DFT results

D022 TaAl3 (I4/mmm, #139) was studied in PET-OMAD-S (machine-learned potential), where its mean atomic volume equals 15.6 Å³ per atom. Experiment gives it a volume of 15.75 Å³/atom (293 K, diffraction).